Calculated properties

When CsCeCdSe3 (Cmcm) is measured, the volume is 32.91 Å³/atom (153 K, diffraction). Within AM05, orthorhombic CsCeCdSe$_3$ (space group #63) is found to have a volume per atom of 33.3 Å³/atom.

Measurements on GdAs (Fm-3m) find a volume of 25.08 Å³/atom (diffraction). Within BEEF-vdW, NaCl-type GdAs is found to have a volume per atom of 26.2 Å³/atom.

Within rev-vdW-DF2, Ti$_2$GeC MAX phase is found to have a volume per atom of 13.2 Å³/atom.

In the lab, RbI (Fm-3m) shows a volume of 49.47 Å³/atom (diffraction). rock-salt RbI was studied in DFT-PBEsol, where its volume per atom equals 48.5 Å³/atom.

In experiments on LaAuSb2 (P4/nmm), the volume is 25.66 Å³/atom (diffraction). tetragonal LaAuSb$_2$ (space group #129) was studied in AM05, where its volume per atom equals 25.3 Å³/atom.

As measured, Ba4Ge3S9Cl2 (P63) has a volume of 27.96 Å³/atom (293 K, diffraction). Within r2SCAN+D3, hexagonal Ba$_4$Ge$_3$S$_9$Cl$_2$ (space group #173) is found to have a volume per atom of 27.9 Å³/atom.

In the lab, Ag8GeS6 (Pna21) shows a volume of 19.99 Å³/atom (diffraction). Within B3LYP, argyrodite Ag$_8$GeS$_6$ (remark: it relaxed far from the starting structure) is found to have a volume per atom of 22.5 Å³/atom.

Experiment gives LiYbW2O8 (P2/c) a volume of 11.82 Å³/atom (diffraction). Within HSE06+D3, monoclinic LiYbW$_2$O$_8$ (space group #13) is found to have a volume per atom of 11.7 Å³/atom.

Experimentally, Hf5Sn3 (P63/mcm) has a volume of 22.19 Å³/atom (diffraction). hexagonal Hf$_5$Sn$_3$ (space group #193) was studied in PET-MAD (a learned potential that was trained on r2SCAN), at its own relaxed structure and not DFT's, where its volume per atom equals 21.8 Å³/atom.

Within RPBE, monoclinic RbPb$_2$Cl$_5$ (space group #14) is found to have a volume per atom of 39.0 Å³/atom.

Measurements on ScPt3 (Pm-3m) find a volume of 15.50 Å³/atom (diffraction). L12 ScPt$_3$ (space group #221) was studied in revPBE, where its volume per atom equals 16.3 Å³/atom.

Experimentally, BaGe2 (I41/amd) has a volume of 27.76 Å³/atom (diffraction). ThSi2-type BaGe$_2$ was studied in r2SCAN+D4, where its volume per atom equals 27.9 Å³/atom.